| Formula | Space group | Functional | Calculated band-gap energy [eV] | measured |
|---|---|---|---|---|
| cubic CsGaO2 | Fd-3m | HSE | 4.79 | - |
| CsTeSe3 | P21/c | HSE | 1.28 | - |
| trigonal NaBiGeTe3 | P3m1 | HSE | 1.36 | - |
| monazite-type YPO4 | - | HSE | 7.62 | YPO4 (I41/amd): optical gap 8.55 eV (powder, 7 K, exciton peak in VUV luminescence excitation spectrum) |
| rhombohedral PbMg(BO3)2 | R-3 | HSE | 3.67 | - |
| ZrGe2O6 | P-31m | G0W0 with spin-orbit coupling | 5.87 | - |
| monoclinic MgHf5N6 | C2/m | GGA-PBEsol | 0.00 | - |
| triclinic Sr22Nb10O47 | P1 | HSE | 4.14 | - |
| CrTaO4 | Cmmm | r²SCAN+U | 1.38 | CrTaO4 (alloy, P42/mnm): band gap 2.82 eV (UV-vis diffuse reflectance) |
| wurtzite AlN | P63mc | DD-RSH-CAM | 6.52 | band gap 6.2 eV (wurtzite, 298 K) |
| tetragonal Ni3Pt4Ga | I4/mmm | r²SCAN | 0.00 | - |
| Au2BiSb3 | R-3 | HSE06 with spin-orbit coupling | 0.00 | - |